First-principles data

When cubic Laves phase W2Hf is calculated with PBE, the length of lattice vector a is 7.617 Å. In the lab, it shows a = 7.582 Å (diffraction).
When HfSiC2 [P3m1] is calculated with r2SCAN, the length of lattice vector a is 3.366 Å and the c is 5.338 Å.
We ran PBEsol on CoMnS2 [P-3m1] and found that its length of lattice vector a is 3.269 Å, its c is 5.345 Å, its calculated density is 5.974 g/cm3, its average distance from each atom to its closest neighbor is 2.294 Å and its average bond length from S to its 6 closest atoms is 2.313 Å.
When WMoS3Se [P3m1] is calculated with r2SCAN+D3(BJ), the length of lattice vector a is 3.200 Å and the c is 25.07 Å.
We ran r2SCAN on the point defect Cd_In in Al2GaIn2Sb5 [Cm] (on 1 of 6 sublattice sites) and found that its length of lattice vector a is 7.698 Å, its b lattice parameter is 22.40 Å, its c is 4.444 Å, its ⟨d⟩ from the doped site to its 4 NNs is 2.787 Å and its relative change in volume per atom is -0.365 %.
When SiGe2N4 [P21/m] is calculated with PBEsol, the length of lattice vector a is 7.913 Å, the b lattice parameter is 3.035 Å, the c is 7.944 Å, the calculated density is 4.588 g/cm3, the average distance from each atom to its closest neighbor is 1.784 Å and the conventional unit-cell parameter β is 119.5 °.
We ran PBE+D3(BJ) on SnTiSe4 [P2/m] and found that its length of lattice vector a is 5.796 Å, its b lattice parameter is 3.655 Å and its c is 6.581 Å.
When Cu2O (red copper oxide) [Pn-3m] is calculated with PBEsol, the length of lattice vector a is 4.249 Å, the calculated density is 6.196 g/cm3, the average distance from each atom to its closest neighbor is 1.840 Å and the minimum atomic pair distance r_min is 1.840 Å. Experimentally, it has a = 4.25 Å and a density of 6 g/cm³ (cubic, 298 K).
When SnGe4SeTe4 [Cm] is calculated with r2SCAN+rVV10, the length of lattice vector a is 7.239 Å, the b lattice parameter is 4.178 Å and the c is 18.25 Å.
When I substituting for Te (next to 3 Hf) in HfZrS2Te2 [P3m1] (12.5% I) is calculated with PBE+D3(BJ), the length of lattice vector a is 3.755 Å, the c is 12.48 Å, the ⟨d⟩ from the doped site to its 3 NNs is 2.937 Å and the relative change in volume per atom is 0.231 %.
When SnZrS4 [P2/m] is calculated with rev-vdW-DF2, the length of lattice vector a is 5.840 Å, the b lattice parameter is 3.659 Å and the c is 6.433 Å.
We ran PBEsol on the point defect Ge_In in In2AgNa3 [Fd-3m] (on 1 of 8 sublattice sites) and found that its length of lattice vector a is 13.48 Å, its ⟨d⟩ from the doped site to its 12 NNs is 3.091 Å and its relative change in volume per atom is -1.301 %.
When the point defect Ba_Cs in Os2CsO6 [I41/amd] (on 1 of 4 sublattice sites) is calculated with PBEsol, the length of lattice vector a is 7.164 Å, the c is 10.13 Å, the ⟨d⟩ from the doped site to its 6 NNs is 2.945 Å and the relative change in volume per atom is -1.273 %.
We ran PBEsol on AgCu3I4 [P-43m] and found that its length of lattice vector a is 6.058 Å.
We ran PBE on the point defect S_P (site 1 of 3) in Al2Ga4N3P3 [P3m1] (on 1 of 9 sublattice sites) and found that its length of lattice vector a is 3.521 Å, its c is 17.61 Å, its ⟨d⟩ from the doped site to its 4 NNs is 2.381 Å and its relative change in volume per atom is 0.679 %.
We ran r2SCAN on the point defect N_O in MgMn2O4 (magnesium manganese(III) oxide) [I41/a] (6.25% N-doped) (remark: not the ground state) and found that its length of lattice vector a is 6.031 Å, its c is 8.243 Å, its ⟨d⟩ from the doped site to its 3 NNs is 1.927 Å and its relative change in volume per atom is -0.667 %.
We ran PBE on As substituting for S in Li4SSe [R-3m] (14.3% As) and found that its length of lattice vector a is 4.190 Å, its c is 20.33 Å, its ⟨d⟩ from the doped site to its 8 NNs is 2.617 Å and its relative change in volume per atom is 1.611 %.
We ran PBE on the point defect Pd_Ni in NiMoSi [F-43m] (on 1 of 8 sublattice sites) and found that its length of lattice vector a is 5.636 Å, its ⟨d⟩ from the doped site to its 8 NNs is 2.649 Å and its relative change in volume per atom is 1.713 %.
We ran PBEsol on HfZrSi2S2 [P4mm] and found that its length of lattice vector a is 3.515 Å and its c is 7.958 Å.
When wurtzite InSb [P63mc] is calculated with PBEsol, the length of lattice vector a is 4.600 Å, the c is 7.567 Å, the calculated density is 5.666 g/cm3, the average distance from each atom to its closest neighbor is 2.822 Å and the minimum atomic pair distance r_min is 2.822 Å. Experimentally, InSb (P63mc) has a = 4.571, c = 7.522 Å (nanostructure, X-ray diffraction). Experimentally, InSb (zincblende, F-43m) has a density of 5780 kg/m³ (298 K).
When Si5C3Ge2 [C2] is calculated with PBEsol, the length of lattice vector a is 10.59 Å, the b lattice parameter is 4.826 Å and the c is 7.549 Å.
When AlIr [R-3m] is calculated with PBE, the length of lattice vector a is 4.266 Å, the c is 5.223 Å, the calculated density is 13.27 g/cm3, the average distance from each atom to its closest neighbor is 2.611 Å and the average bond length from Ir to its 8 closest atoms is 2.612 Å. As measured, AlIr (Pm-3m) has a density of 13.709 g/cm³ (X-ray).
We ran PBEsol on InSe (indium(II) selenide) [Pnnm] and found that its length of lattice vector a is 4.461 Å, its b lattice parameter is 11.08 Å and its c is 4.128 Å.
When the point defect Zn_Co in Al4AgCo [R-3m] (on 1 of 4 sublattice sites) is calculated with PBE, the length of lattice vector a is 4.162 Å, the c is 20.85 Å, the ⟨d⟩ from the doped site to its 8 NNs is 2.606 Å and the relative change in volume per atom is 1.920 %.
When In5N2P2As [I-4m2] is calculated with PBEsol, the length of lattice vector a is 3.944 Å, the c is 27.58 Å, the calculated density is 5.719 g/cm3, the average distance from each atom to its closest neighbor is 2.357 Å and the minimum atomic pair distance r_min is 2.247 Å.
We ran LDA on PtZrSi2 [Pmn21] and found that its length of lattice vector a is 4.050 Å, its b lattice parameter is 5.724 Å and its c is 5.272 Å.
We ran PBEsol on D022-Ga3Ti [I4/mmm] and found that its length of lattice vector a is 3.757 Å, its c is 8.700 Å, its calculated density is 6.952 g/cm3, its average distance from each atom to its closest neighbor is 2.657 Å and its minimum atomic pair distance r_min is 2.657 Å. As measured, it has a = 3.795, c = 8.748 Å (diffraction).
When Ti4Zr4N5 [P-4m2] is calculated with r2SCAN, the length of lattice vector a is 4.416 Å and the c is 9.044 Å.
We ran PBE on V substituting for Ti in a sheet of TiSe2 (1 in 12) and found that its length of lattice vector a is 3.524 Å, its geometric thickness (center to center of the outermost atoms) is 3.117 Å, its ⟨d⟩ from the doped site to its 6 NNs is 2.536 Å and its relative change in area per atom is -0.896 %.
When the point defect Al_Ni in NiLaBN [P4/nmm] (on 1 of 8 sublattice sites) is calculated with LDA, the length of lattice vector a is 3.679 Å, the c is 7.420 Å, the ⟨d⟩ from the doped site to its 4 NNs is 2.184 Å and the relative change in volume per atom is 1.451 %.
We ran r2SCAN on the point defect P_N (site 1 of 3) in Ti8CN7 [Cmmm] (14.3% P-doped) and found that its length of lattice vector a is 6.153 Å, its b lattice parameter is 12.26 Å, its c is 4.385 Å, its ⟨d⟩ from the doped site to its 6 NNs is 2.276 Å and its relative change in volume per atom is 7.704 %.
When LiHg3 [P63/mmc] is calculated with PBE, the length of lattice vector a is 6.589 Å and the c is 4.794 Å. Measurements on it find a = 6.24, c = 4.79 Å (Ni3Sn type).